First-principles data

Crystal; Space group; System; Method; Result; lab value
scheelite-type BaMoO4; I41/a; on the r2SCAN structure; DD-RSH-CAM with spin-orbit coupling; calculated band gap 7.44 eV; optical gap 4.3 eV (scheelite, powder, solid-state synthesis at 900 C, crystallite size 154 nm, UV-Vis absorption)
B1 samarium monotelluride; -; 4f electrons in the valence; DFT (PBEsol); net moment 2.97 μB per atom; -
M'-type yttrium tantalate; -; -; PBE0; volume 12.3 Å³ per atom; volume 12.22 Å³/atom (diffraction)
double perovskite cesium sodium iron chloride; Fm-3m; -; r2SCAN meta-GGA; energy of formation -1.85 eV per atom; -